Calculated properties

Formula  Space group  Case  Theory  Remark  Result  expt.
CuInF4  C2/m  -  rev-vdW-DF2  -  atomic volume 14 A^3/atom  -
HfZrSnSe6  P3m1  neutral point defect V_Se (site 5 of 6), 36-atom supercell, referenced to the pure elements  PET-OMat-S+D3(BJ) (machine-learned potential)  -  energy of formation 3.5 eV  -
MgCdS2  P3m1  (11-20)-oriented surface, slab thickness = 6.1 Å  SevenNet-l3i5 (machine-learned potential)  -  surface energy σ 0.5 J/m2  -
Ag3Cu4Al3  P3m1  point defect Pt_Cu (site 3 of 4), 6.25% Pt doping  r²SCAN  -  unit cell dimension a 2.805 Å; lattice constant c 21.29 Å; avg. dopant–NN distance (12 neighbors) 2.751 Å; ΔV_atom/V_atom 0.623 %  -
chalcopyrite CGSe  I-42d  -  CHGNet 0.3.0 (machine-learned potential)  -  atomic volume 23 A^3/atom  volume = 21.76 Å³/atom (293 K, diffraction)
ScAlO3  C2/m  -  MACE-MPA-0+D3(BJ) (machine-learned potential)  -  GH 81.07 GPa; Hill Young's modulus EH 208.9 GPa; highest Γ-point phonon frequency of the simulation cell 758.2 1/cm; isotropic Poisson ratio (VRH) 0.288; longitudinal sound speed in the polycrystalline material 8.807 km s⁻¹; transverse sound velocity vt of the polycrystalline aggregate 4.803 km s⁻¹  ScAlO3 (perovskite, Pnma): shear modulus = 140 GPa (isotropic aggregate value), longitudinal speed of sound = 10.08 km/s (isotropic aggregate), transverse speed of sound = 5.72 km/s (isotropic aggregate)
CoPdAs  Pnma  (010)-oriented surface, slab thickness = 3.7 Å  GGA-PBEsol  -  WF 4.8 eV  -
InAlN2  Pmc21  neutral point defect V_In, 32 atoms per supercell  GGA-PBE  -  mean radial displacement of the defect's first coordination shell (positive outward) 0.173 Å; largest displacement magnitude among host-lattice atoms 0.252 Å  -
In3SbAs2  Cmc21  -  MACE-MPA-0+D3(BJ) (machine-learned potential)  -  GH 19.10 GPa; Hill Young's modulus EH 50.96 GPa; highest Γ-point phonon frequency of the simulation cell 221.7 1/cm; isotropic Poisson ratio (VRH) 0.334; Vickers hardness HV from an empirical formula 2.884 GPa; longitudinal sound speed in the polycrystalline material 3.706 km s⁻¹  -
In4GaSb5  Imm2  -  GGA-PBEsol  -  atomic volume 33 A^3/atom  -
In3NP2  P3m1  (11-20)-oriented surface, slab thickness = 3.9 Å  r²SCAN  -  theoretical smallest direct gap 1.961 eV  -
AgCrTe2  P-3m1  (11-20)-oriented surface, slab thickness = 6.3 Å  GGA-PBEsol  -  average nearest-neighbor distance ⟨dNN⟩ 2.681 Å; distance between the top and bottom atomic planes of the slab 4.306 Å; minimum nearest-neighbour distance 2.619 Å  -
hafnium(IV) oxide (HfO2)  -  slab model of the (001) surface, ~8 Å thick, outermost O replaced by Se  GGA-PBEsol  -  average nearest-neighbor distance ⟨dNN⟩ 2.155 Å; thickness between the outermost atoms 8.526 Å; distance from a substituted site to the nearest host atom in the film 2.534 Å  -
L10 NiFe  P4/mmm  (110) surface, 8.9 Å film  GGA-PBE  -  surface energy σ 2.3 J/m2  -
Th3FePt2Pb3  P-6  -  GGA-PBEsol  -  atomic volume 23 A^3/atom  -
TaRuN  P4/nmm  point defect As_N, site fraction 1/8  GGA-PBE  -  density of states N(E) averaged over approximately EF ± 0.4 eV 0.588 states/eV per atom  -
MoW2Re  Ama2  -  SevenNet-0 (machine-learned potential)  -  atomic volume 16 A^3/atom  -
MoSTe  Cm  sheet, 1 layer  PBE+D3(BJ)  -  average nearest-neighbor distance ⟨dNN⟩ 2.502 Å; thickness between the outermost atoms 3.723 Å; unit cell dimension a 3.324 Å; lattice constant b 5.705 Å  -
Fe3CoNi2  C2/m  (010)-oriented surface, slab thickness = 5.4 Å  SevenNet-0 (machine-learned potential)  -  surface energy σ 2.1 J/m2  -
arsenic (As)  Cmce  -  r²SCAN  -  density of states N(E) averaged over approximately EF ± 0.4 eV 0.085 states/eV per atom  -
CuPt-ordered InAlP2  -  (11-20)-oriented surface, slab thickness = 4.0 Å  PBE0@PBE  -  theoretical band gap 3.4 eV  Al0.5In0.5P (alloy, F-43m): smallest direct gap = 2.61 eV (film, 6e+17 carriers per cm³, p-type cladding layer in laser structure, photoreflectance)
Sn3Si2GeO12  P2  -  r²SCAN  -  electron band mass 0.48 m_e  -
3R-niobium(IV) sulfide  -  atomically thin sheet, 1 ML  PET-OMat-S (machine-learned potential)  doubtful: it includes the strain energy of another functional's geometry  formation enthalpy -1.0 eV atom⁻¹  -
MoAlB  C2/c  point defect Pb_Al, site fraction 1/10  GGA-PBEsol  -  unit cell dimension a 3.209 Å; lattice constant b 14.13 Å; lattice constant c 3.118 Å; mean shortest interatomic distance from the doping site 2.545 Å; ΔV_atom/V_atom 2.610 %  -